FeRbF6 in R-3 | PBEsol | density: 3.470 g/cm³ | average nearest-neighbor distance: 1.911 Å | a: 7.577 Å | cell parameter along the c axis: 7.372 Å | Rb-site bond length averaged over the 12 nearest neighbours: 2.985 Å
C10H8As3O6Ta in C2 | HSE06+D3 | calculated electronic band gap: 2.72 eV
Mo7Nb3 in C2/m | PBEsol | DOS within ~0.2 eV of EF: 0.568 states/eV per atom
Mn4GaAl in Cmmm | PBEsol | volume: 11.2 Å³/atom
C10H14O4Pt in P-1, 4 GPa | r²SCAN+D3(BJ) | calculated smallest valence-to-conduction band gap at the same k-point: 2.460 eV
dolomite (MgCaC2O6), -0.8% [11-20] uniaxial strain | PBEsol | lowest optical phonon frequency at Γ (imaginary shown as negative): 145.2 1/cm | one-third of the trace of the high-frequency dielectric tensor: 2.820 | static refractive index n(0) averaged over directions: 1.679; vs observed: unstrained MgCaC2O6 (dolomite, R-3): refractive index 1.64 (orientation-averaged, visible, relative to air)
VS2H in R3m, +3% [1-100] uniaxial strain, lateral dimensions fixed | r2SCAN | calculated electronic band gap: 1.08 eV
C12H4Br4O2 in P21/c, 4 GPa | rVV10 | volume: 12.3 Å³/atom; vs observed: C12H4Br4O2 (P21/c) at ambient pressure: volume 14.55 Å³/atom (100 K, diffraction)
Pt9Zr2Mg in P4/mmm | SevenNet-l3i5 (machine-learned potential) | lowest optical phonon frequency at Γ (imaginary shown as negative): 54.56 1/cm
PbTi4C3 in P63/mmc | PET-OMAD-S (machine-learned potential) | elastic stiffness constant C44: 92.00 GPa | Voigt-Reuss-Hill Poisson ratio ν_VRH: 0.232 | polycrystalline longitudinal sound velocity: 6.441 km/s | transverse sound velocity vt of the polycrystalline aggregate: 3.804 km/s | elastic-constant Debye temperature TD: 540.0 K
CoTi3Hf3SeS in P-6, biaxial ε∥ = -0.8%, (0001) plane | r2SCAN | a: 6.976 Å | cell parameter along the c axis: 3.454 Å | density: 9.685 g/cm³ | average nearest-neighbor distance: 2.565 Å | shortest Se–neighbor distance in the first coordination shell: 2.711 Å | longest Se–neighbour distance in the first coordination sphere: 2.773 Å
Al2Ir in Fm-3m, +2% [111] uniaxial strain | LDA | DOS within ~0.2 eV of EF: 0.408 states/eV per atom | mean Fermi speed: 8.573 10⁵ m/s | E_strained − E_unstrained: 2.732 meV/atom | uniaxial stress (tension positive): 2.723 GPa
TiSiO4 in F-43m | rigid-ion Morse (force field) (remark: without LO-TO splitting) | top zone-centre optical mode: 1057 1/cm
GaCuBeSe3 in Cc, biaxial ε∥ = +1%, (001) plane | r2SCAN (remark: doubtful) | hole effective mass (harmonic mean over directions): 0.446 m0
Mg2HfZrN4 in P2/m, +2% biaxial strain in the (001) plane | r²SCANh | calculated electronic band gap: 2.05 eV
Zr4S6SeTe in P3m1 | SCAN+rVV10 | volume: 24.3 Å³/atom
Mn5Si3 in P63/mcm, biaxial ε∥ = +1%, (0001) plane | r2SCAN | E_strained − E_unstrained: 3.366 meV/atom | mean in-plane stress σ∥ (positive = tensile): 5.294 GPa
SrBaNa2B2O6 in Cm | AM05 | calculated electronic band gap: 3.82 eV
Sr6AsP2At3 in C2/m, C2/m ordered phase, 33% dissimilar pairs | HSEsol | calculated electronic band gap: 2.15 eV
V6Cu3Ag in Amm2, -1% biaxial strain in the (100) plane | PBEsol | DOS within ~0.2 eV of EF: 0.770 states/eV per atom | E_strained − E_unstrained: 2.685 meV/atom | mean in-plane stress σ∥ (positive = tensile): -3.460 GPa
La8P3NS3 in R-3m, biaxial ε∥ = +2%, (10-10) plane | r2SCAN | calculated electronic band gap: 0.00 eV
Hf4Si2CN in P-3m1 | PBEsol | DOS within ~0.2 eV of EF: 0.330 states/eV per atom | modulus of rigidity (Hill average): 112.7 GPa | E_VRH: 280.1 GPa | elastic stiffness constant C11: 297.9 GPa | elastic stiffness constant C12: 99.18 GPa | elastic stiffness constant C13: 131.8 GPa
SnSc2CdO6 in R3, -1% [0001] uniaxial strain | PBEsol | calculated electronic band gap: 2.62 eV
Rh2MnMg in Fm-3m | r2SCAN (remark: not the ground state) | elastic stiffness constant C12: 120.2 GPa | elastic stiffness constant C44: 95.36 GPa | highest spin moment of any atom: 3.864 μB | Voigt-Reuss-Hill Poisson ratio ν_VRH: 0.299 | polycrystalline longitudinal sound velocity: 5.383 km/s | transverse sound velocity vt of the polycrystalline aggregate: 2.881 km/s
MgYRh2Sn2 in P-3m1 | r2SCAN | density: 7.675 g/cm³ | average nearest-neighbor distance: 2.760 Å | a: 4.449 Å | cell parameter along the c axis: 7.023 Å | Sn-site bond length averaged over the 4 nearest neighbours: 2.670 Å
Sc3Sn in Pm-3m | r2SCAN | DOS within ~0.2 eV of EF: 2.033 states/eV per atom | mean Fermi speed: 1.935 10⁵ m/s
YGe3 in Cmcm | PBEsol | bulk elastic modulus: 83 GPa
Au3AgO4 in P-1, P-1 ordered phase, 57% dissimilar pairs | r2SCAN | DOS within ~0.4 eV of EF: 0.365 states/eV per atom | relative energy vs. the P-1 ordering with 46% heteroatomic pairs: 3.362 meV/atom
Be3Cd4S6Se in R3m | r2SCAN | density: 4.242 g/cm³ | average nearest-neighbor distance: 2.301 Å | a: 3.852 Å | cell parameter along the c axis: 68.34 Å | Be-site bond length averaged over the 4 nearest neighbours: 2.264 Å
In3AlGaP2As3 in Pm, -1.6% uniaxial strain along [001] | HSE06 | calculated smallest valence-to-conduction band gap at the same k-point: 1.107 eV | E_strained − E_unstrained: 2.280 meV/atom | uniaxial stress (tension positive): -1.829 GPa
ZnCd2S2Te in P3m1, +0.75% [1-100] uniaxial strain | HSE06 | calculated electronic band gap: 0.53 eV
C34H44 in P-1, 0.5 GPa | HSE06+D3 | a: 5.266 Å | unit-cell parameter b: 8.370 Å | cell parameter along the c axis: 14.73 Å | density: 1.215 g/cm³ | average nearest-neighbor distance: 1.128 Å | shortest C–neighbor distance in the first coordination shell: 1.079 Å; vs observed: C34H44 (P-1): a = 5.392, b = 8.66, c = 15.19 Å (single crystal, 223.2 K, single-crystal X-ray diffraction, on the paper's own axes)